{"formula": "NbSeS", "sg": "R3m", "case": "1 + 1 superlattice", "xc": "r2SCAN+D3(BJ)", "density [g/cm³]": 5.468, "mean distance to the nearest neighbour [Å]": 2.512, "lattice constant a [Å]": 3.396, "lattice constant c [Å]": 18.60, "mean distance from Se to its 3 nearest neighbours [Å]": 2.605, "mean distance from S to its 3 nearest neighbours [Å]": 2.465}
{"formula": "AuB₂", "sg": "P6/mmm", "xc": "DFT-r2SCAN", "density [g/cm³]": 10.98, "mean distance to the nearest neighbour [Å]": 2.067, "lattice constant a [Å]": 2.995, "lattice constant c [Å]": 4.253, "mean distance from Au to its 12 nearest neighbours [Å]": 2.741, "measured": "a = 3.14, c = 3.52 Å (diffraction)"}
{"formula": "LiCuAl2Se2S2", "sg": "P-4", "case": "2 + 2 superlattice", "xc": "DFT-HSE06", "density [g/cm³]": 3.476, "mean distance to the nearest neighbour [Å]": 2.341, "lattice constant a [Å]": 5.578, "lattice constant c [Å]": 10.64, "mean distance from Se to its 4 nearest neighbours [Å]": 2.430, "mean distance from S to its 4 nearest neighbours [Å]": 2.335}
{"formula": "Bi₂O₃", "sg": "P3̄m1", "xc": "DFT-HSE06", "density [g/cm³]": 10.18, "mean distance to the nearest neighbour [Å]": 2.360, "lattice constant a [Å]": 3.851, "lattice constant c [Å]": 5.922, "mean distance from Bi to its 7 nearest neighbours [Å]": 2.468, "measured": "Bi2O3 (α (bismite), P21/c): density 9.371 g/cm³ (298 K, X-ray density)"}
{"formula": "BaSrMg2Co2Ga4", "sg": "P4/mmm", "case": "1 + 1 superlattice", "xc": "DFT-PBEsol", "density [g/cm³]": 5.390, "mean distance to the nearest neighbour [Å]": 2.525, "lattice constant a [Å]": 4.628, "lattice constant c [Å]": 9.643, "mean distance from Ba to its 12 nearest neighbours [Å]": 3.333, "mean distance from Sr to its 12 nearest neighbours [Å]": 3.304}
{"formula": "Co₂CuPdPtSi", "sg": "P4̄m2", "case": "2:2 superlattice", "xc": "DFT-PBEsol", "density [g/cm³]": 10.19, "mean distance to the nearest neighbour [Å]": 2.367, "lattice constant a [Å]": 3.858, "lattice constant c [Å]": 11.20, "mean distance from Si to its 8 nearest neighbours [Å]": 2.357, "mean distance from Cu to its 8 nearest neighbours [Å]": 2.410}
{"formula": "PdPtNi6", "sg": "P-6m2", "case": "1 + 1 superlattice", "xc": "DFT-r2SCAN", "density [g/cm³]": 11.39, "mean distance to the nearest neighbour [Å]": 2.527, "lattice constant a [Å]": 5.142, "lattice constant c [Å]": 4.162, "mean distance from Pt to its 12 nearest neighbours [Å]": 2.574, "mean distance from Pd to its 12 nearest neighbours [Å]": 2.574}
{"formula": "CuFeO₄Sr₂", "sg": "C2/m", "case": "2:2 superlattice", "xc": "DFT-r2SCAN", "remark": "not the ground state", "density [g/cm³]": 4.951, "mean distance to the nearest neighbour [Å]": 1.978, "lattice constant a [Å]": 15.51, "lattice constant b [Å]": 3.627, "lattice constant c [Å]": 8.556, "β of the conventional cell [°]": 91.19}
{"formula": "AsAu₄K₂P", "sg": "I4̄", "case": "1:1 superlattice", "xc": "DFT-r2SCAN", "density [g/cm³]": 6.446, "mean distance to the nearest neighbour [Å]": 2.652, "lattice constant a [Å]": 5.752, "lattice constant c [Å]": 15.14, "mean distance from P to its 4 nearest neighbours [Å]": 2.322, "mean distance from As to its 4 nearest neighbours [Å]": 2.449}
{"formula": "AgHfNi₄", "sg": "F4̄3m", "xc": "DFT-r2SCAN", "density [g/cm³]": 11.25, "mean distance to the nearest neighbour [Å]": 2.517, "lattice constant a [Å]": 6.751, "mean distance from Ag to its 16 nearest neighbours [Å]": 2.829}
{"formula": "roquesite (CuInS₂)", "xc": "DFT-r2SCAN", "density [g/cm³]": 4.738, "mean distance to the nearest neighbour [Å]": 2.357, "lattice constant a [Å]": 5.525, "lattice constant c [Å]": 11.14, "mean distance from S to its 4 nearest neighbours [Å]": 2.402, "measured": "density 4.74 g/cm³ (roquesite, chalcopyrite type, from X-ray cell), a = 5.545, c = 11.08 Å (chalcopyrite, 300 K)"}
{"formula": "Co₂Cr₂GeSi", "sg": "P6̄m2", "case": "1:1 superlattice", "xc": "DFT-PBEsol", "density [g/cm³]": 7.799, "mean distance to the nearest neighbour [Å]": 2.351, "lattice constant a [Å]": 4.002, "lattice constant c [Å]": 4.951, "mean distance from Ge to its 11 nearest neighbours [Å]": 2.516, "mean distance from Si to its 11 nearest neighbours [Å]": 2.505}
{"formula": "BaCo₂Fe₂P₄Sr", "sg": "C222", "case": "1:1 superlattice", "xc": "DFT-r2SCAN", "density [g/cm³]": 5.641, "mean distance to the nearest neighbour [Å]": 2.400, "lattice constant a [Å]": 5.278, "lattice constant b [Å]": 12.22, "lattice constant c [Å]": 5.277, "mean distance from Ba to its 20 nearest neighbours [Å]": 3.485}
{"formula": "FeNb₂", "sg": "I4/mmm", "xc": "DFT-PBEsol", "density [g/cm³]": 8.793, "mean distance to the nearest neighbour [Å]": 2.648, "lattice constant a [Å]": 3.103, "lattice constant c [Å]": 9.477, "mean distance from Nb to its 14 nearest neighbours [Å]": 2.894}
{"formula": "Nb2SnSiAs2", "sg": "P-4m2", "case": "1 + 1 superlattice", "xc": "DFT-r2SCAN", "density [g/cm³]": 7.417, "mean distance to the nearest neighbour [Å]": 2.701, "lattice constant a [Å]": 3.667, "lattice constant c [Å]": 8.034, "mean distance from Sn to its 8 nearest neighbours [Å]": 2.710, "mean distance from Si to its 8 nearest neighbours [Å]": 2.710}
{"formula": "Cu₄LaMg₂Sm", "sg": "P6̄m2", "case": "1:1 superlattice", "xc": "DFT-PBEsol", "density [g/cm³]": 6.294, "mean distance to the nearest neighbour [Å]": 2.765, "lattice constant a [Å]": 4.569, "lattice constant c [Å]": 8.639, "mean distance from La to its 14 nearest neighbours [Å]": 3.194, "mean distance from Sm to its 14 nearest neighbours [Å]": 3.128}